According to r2SCAN, Fe5Co2 [C2/m, monoclinic] has a DOS near E_F (about ±0.2 eV) of 0.352 states/eV per atom, a spin polarization near the Fermi level of -27.22 % and a max. atomic spin moment m_s of 2.796 Bohr magnetons.
According to r2SCAN, InAl4As4Sb [R3m] has a conduction-band effective mass of 0.11 m0.
According to evGW0@r2SCAN, KPH [P1, triclinic] (+3% axial strain in the [100] direction) has a calculated minimum vertical band gap of 4.209 eV.
At the PBEsol level, Cd2SnPbPAs3 [P1] (+3% biaxial strain in the (001) plane) shows a mean atomic volume of 28.6 Å3/atom.
At the r2SCAN level, TaRh [Pm-3m] (on the lattice of ScRh) shows a DOS near E_F (about ±0.2 eV) of 1.392 states/eV per atom and an average band velocity magnitude at E_F of 4.359 10⁵ m/s.
According to HSE06, RbSrRhF6 [F-43m, cubic] has a mean atomic volume of 15.1 Å3/atom.
According to MACE-MPA-0 (machine-learned potential), ordered Ba0.8Sr0.2O [I4/m, tetragonal] has a Voigt–Reuss–Hill shear modulus of 36.79 GPa, a modulus of elasticity (Hill average) of 93.07 GPa, a stiffness matrix element C11 of 116.4 GPa, a stiffness matrix element C12 of 41.21 GPa, a stiffness matrix element C13 of 39.58 GPa and a stiffness matrix element C33 of 119.8 GPa.
At the MS-PBEl level, Ru3PtNi2 [P3m1, trigonal] shows a DOS near E_F (about ±0.2 eV) of 0.906 states/eV per atom, a spin polarization near the Fermi level of -34.22 % and a max. atomic spin moment m_s of 1.009 Bohr magnetons.
At the TPSS level, Pb3S2Te [P-3m1, trigonal] (ordered P3m1 structure with 17% unlike-atom pairs) (remark: doubtful: it includes the strain energy of another functional's geometry) shows a ΔE_f of -0.49 eV per atom.
At the r2SCAN level, Mn3Co2PtCu2 [Fmm2, orthorhombic] (remark: doubtful: it relaxed to a cell whose proportions differ from the given one's by over 8%) shows a magnetization M of 0.00 Bohr magnetons per atom.
At the r2SCAN+D3(BJ) level, La2GeCl2 [R-3m] (+2.4% biaxial strain in the (0001) plane, other dimensions held) shows a conduction-band effective mass of 0.51 m0.
As measured, C4N5S3 (P-1) at ambient pressure has a volume of 14.26 Å³/atom (293 K, diffraction). At the HSE06+D3(BJ) level, C4N5S3 [P-1, triclinic] (P = 4 GPa) shows a mean atomic volume of 11.6 Å3/atom.
According to r2SCAN, Ni2W2Si3Ge [P4mm, tetragonal] (+1.5% [100]/[001] shear strain) has a DOS near E_F (about ±0.2 eV) of 0.681 states/eV per atom, a total energy per atom referenced to zero strain of 0.362 meV atom⁻¹ and a τ of 0.575 GPa.
According to PBEsol, CoPtCu5 [Cm, monoclinic] (under biaxial strain of -1% in the (001) plane) has a cell length a of 10.84 angstrom, a b lattice parameter of 2.585 angstrom, a c-axis lattice parameter of 6.263 angstrom, a volumetric mass density of 11.56 g cm⁻³, a mean NN distance of 2.494 angstrom and a distance from platinum to the closest atom in its first coordination shell of 2.569 angstrom.
According to r2SCAN, Mn3GeTe4 [I-42m, tetragonal] (remark: not the ground state) has a magnetization M of 1.88 Bohr magnetons per atom.
At the N12 level, HfZr4C4P [I4/mmm, tetragonal] shows a mean atomic volume of 13.4 Å3/atom.
At the HSEsol level, Eu3HgSTe3 [R3m, rhombohedral] shows a magnetization M of 2.62 Bohr magnetons per atom.
According to PET-OMat-S (machine-learned potential), Ag2PtI3Br [Amm2, orthorhombic] has a mean atomic volume of 32.8 Å3/atom.
According to PBEsol+D3(BJ), C5H4N2O2 [P21/m] (remark: doubtful) has a conduction-band effective mass of 3.19 m0.
At the PBEsol level, ZrIr3Ge4 [Pm] shows a ΔE_f of -0.40 eV per atom.
According to r2SCAN, Hg2Mg3SSe4 [R3m, rhombohedral] (+1.6% axial strain in the [0001] direction) has a calculated energy gap of 0.51 eV.
According to MS-PBEl, C7H5AtO2 [P21] has a direction-averaged hole mass m_h (harmonic mean) of 1.856 m0.
At the LDA level, MoB [I41/amd] (at 4 GPa) shows a DOS near E_F (about ±0.2 eV) of 0.314 states/eV per atom.
At the LDA level, TiPdPb [F-43m] shows a direction-averaged hole mass m_h (harmonic mean) of 0.836 m0, a Voigt–Reuss–Hill shear modulus of 44.31 GPa, a modulus of elasticity (Hill average) of 119.6 GPa, a stiffness matrix element C11 of 180.8 GPa and a stiffness matrix element C12 of 109.1 GPa.